First-principles data

Formula	Symmetry	measured	Theory	Remark	Result
Ag2ZnIn2S5	Cm, #8	-	r2SCAN	the crystal is unstable	S release energy relative to solid S 0.43 eV per S atom
YFe2Ge2	I4/mmm, #139	-	r2SCAN	-	net magnetic moment μ 1.05 Bohr magnetons per atom
AgBaSF	P4/nmm	-	r2SCAN	-	net magnetic moment μ 0.00 Bohr magnetons per atom
CaMgMnN2	P-3m1	-	r2SCAN	-	maximum local magnetic moment 3.46 μ_B; spontaneous magnetization 0.00 T; lowest energy among non-FM spin configurations, referenced to FM -680 meV per magnetic atom
elpasolite Cs2NaLaF6	Fm-3m	-	r2SCAN	-	calculated density 4.54 g/cc; decomposition energy (negative if stable) 16 meV/atom; cohesive energy Ec 4.70 eV/atom
CeNH	P4/nmm	-	r2SCAN	-	net magnetic moment μ 0.00 Bohr magnetons per atom
Sr2FeO3Cl	P4/nmm, #129	-	r2SCAN+rVV10	-	ΔEf -2.69 eV/atom
rubidium ferrite	P2_12_12_1, #19	RbFeO2 (Pbca): ordered moment 3.925 μB (for Fe, neutron powder diffraction)	r2SCAN+U	-	maximum local magnetic moment 3.67 μ_B; spontaneous magnetization 0.00 T; lowest energy among non-FM spin configurations, referenced to FM -327 meV per magnetic atom
Li2Ca3V2F12	C2/m, #12	-	r2SCAN+U	-	calculated density 3.00 g/cc; decomposition energy (negative if stable) 80 meV/atom
N3SO2F	Cc	-	r2SCAN+D4	-	calculated density 2.12 g/cc; decomposition energy (negative if stable) 348 meV/atom
YbLu2Te4	Cm, #8	-	r2SCAN+rVV10	-	calculated density 7.67 g/cc; cohesive energy Ec 4.66 eV/atom; total DOS at the Fermi energy 0.447 per eV per atom
Ca2Co3O8	P-1, #2	-	r2SCAN+U	-	calculated direct band gap 1.62 eV